First-principles data

At the LDA level, PbBeZn2Te4 in P3m1, trigonal (remark: doubtful: the gap is so narrow that the bands may be inverted) shows a CBM effective mass of 0.65 m0. According to LDA, CoGaGe in P4/nmm (remark: doubtful: the smearing may have much effect on the result) has a magnetic moment of 0.0 μB/atom. At the PBEsol+SOC level, Fe2AlB2 in Cmmm, orthorhombic (up-up-down spin configuration) shows a magnetic moment of 0.2 μB/atom. Experiment gives Fe2AlB2 (Cmmm) a net moment of 0.48 μB/atom (at 2 K, by magnetometry, on a single crystal). According to PET-OMat-S (machine-learned potential), FeCo2Rh in I4/mmm, tetragonal has a bulk modulus B0 of 118 GPa. According to HSE06+D3(BJ), MoNb2WSe8 in Pmm2, orthorhombic has an average volume per atom of 20 Å³/atom. At the WC level, GdPd2Al3 in P6/mmm shows a density of states within about 0.2 eV of the Fermi energy of 0.468 states/eV per atom, a spin polarization near EF of -9.53 % and a maximum local spin moment of 6.980 Bohr magnetons. At the LDA level, Ba2CoLiN in P4/mmm (on the lattice of Ba2CoAgN) shows a magnetic moment of 0.0 μB/atom. According to HSE06+BSE, Rn in Fm-3m has an Eb (lowest direct exciton) of 1.145 eV, a lowest optically allowed excitonic transition energy of 4.926 eV and a refractive index at λ = 589 nm from the Bethe–Salpeter equation of 1.717. According to r²SCAN, GaTlF6 in R-3, rhombohedral (remark: doubtful) has a direction-averaged hole mass mh (harmonic mean) of 2.788 m0. According to LDA, Ni3Co4Al in P4/mmm, tetragonal (constrained to the Ti3Co4Al lattice) has a density of states within about 0.2 eV of the Fermi energy of 1.994 states/eV per atom, a spin polarization near EF of -77.71 % and a maximum local spin moment of 1.454 Bohr magnetons. According to rSCAN, WNi3 in P63/mmc, hexagonal ((11-20) in-plane biaxial strain of +3.6%) has a density of states within about 0.2 eV of the Fermi energy of 0.828 states/eV per atom. At the MACE-MPA-0 (machine-learned potential) level, WOs2Ni in P4/mmm, tetragonal shows a C44 of 181.6 GPa, a VRH Poisson's ratio of 0.301, a polycrystalline longitudinal sound velocity of 5.404 km s⁻¹, a transverse wave speed cT in a polycrystalline solid of 2.883 km s⁻¹ and a ΘD (elastic) of 400.8 K. At the PBEsol level, LaMoN3 in P21/m, monoclinic ((001) in-plane biaxial strain of +1%) shows an average volume per atom of 17 Å³/atom. According to PBEsol, Hf2NbVO8F2 in Cm, monoclinic (remark: doubtful) has a CBM effective mass of 1.61 m0. According to r2SCAN+rVV10, FrKMnF5 in Pmmm, orthorhombic has a maximum local spin moment of 3.402 Bohr magnetons. At the r²SCAN level, Pt4S in P-421c, tetragonal shows a mass density of 17.63 g cm⁻³, an avg. NN distance rNN of 2.335 Å, a lattice parameter a of 5.196 Å, a length of lattice vector c of 5.669 Å and an average S-site bond length (8 nearest neighbors) of 2.467 Å. At the DD-r2SCANH level, Sr3Al3Si2VO14 in P321 shows a theoretical direct band gap of 4.726 eV. According to mBJ, Ag4AlGaB2S8 in C2, monoclinic has a CBM effective mass of 0.31 m0. At the HSE12s level, Mn2Ir3Ge in P63/mmc, hexagonal (remark: not the ground state) shows a theoretical bandgap of 0.0 eV. According to SevenNet-0 (machine-learned potential), FeIrNiGa in F-43m has a frequency of the lowest Γ-point optical mode (negative values denote imaginary frequencies) of 129.6 cm⁻¹. At the HSE06 level, Ta3V7FeAl in P3m1, trigonal (remark: doubtful: it includes the strain energy of another functional's geometry) shows a formation energy of -0.1 eV per atom. According to r²SCAN, Cd2Zr3O8 in C2/m has an average volume per atom of 14 Å³/atom. At the HSE06 level, CaHfSiGeO7 in P1, triclinic shows a theoretical direct band gap of 6.448 eV. According to rev-vdW-DF2, SnGe3O6 in R3 (remark: doubtful: two programs disagree under rev-vdW-DF2) has a direction-averaged hole mass mh (harmonic mean) of 1.100 m0. According to r²SCAN, In4Ga2N3As3 in P3m1 (+2.25% biaxial strain in the (0001) plane) has an εzz (z normal to the (0001) plane) of -1.415 %. According to EAM (force field), TiCu2Al in P4/mmm (remark: doubtful: it relaxed to a cell whose proportions differ from the given one's by over 8%) has a G_Hill of 28.34 GPa, an aggregate Young's modulus Y (VRH) of 75.59 GPa, a C11 of 138.9 GPa, a C12 of 49.57 GPa, a C13 of 73.36 GPa and a C33 of 69.99 GPa. According to AM05, La2BiAs in P4/mmm, tetragonal (pressure: 0.5 GPa) has an average volume per atom of 32 Å³/atom. According to GW (G0W0@PBE), Ga2Zn2O5 in P-3m1 has a theoretical bandgap of 3.0 eV. At the PET-OMat-S (machine-learned potential) level, MgMnCu4Zn2 in P4/mmm, tetragonal ((100) in-plane biaxial strain of -1.5%) shows an E_strained − E_unstrained of 4.059 meV per atom and a half-trace of the in-plane stress tensor (compression negative) of -3.342 GPa. According to PET-MAD-S 1.6 (machine-learned potential), Nb4W2Si3Ge in Immm has a bulk modulus B0 of 195 GPa. According to PBEsol, TaW4Ru4 in I4/mmm, tetragonal (remark: without LO-TO splitting) has a maximum zone-center phonon frequency (no LO-TO splitting) of 242 cm⁻¹. At the HSE06+D3 level, CSe2 (carbon diselenide) in Pbcn, orthorhombic shows an average volume per atom of 34 Å³/atom.